Calculations on Li4Au4Ge (I4/mmm) with MACE-MPA-0 (machine-learned potential) yield a mean atomic volume of 17.1 Å³ per atom.
With PBEsol, we obtain for MgMn2O4 (R3m) (remark: not the ground state) a mean atomic volume of 10.0 Å³ per atom. Measurements on MgMn2O4 (I41/amd) find a volume of 10.88 Å³/atom (diffraction).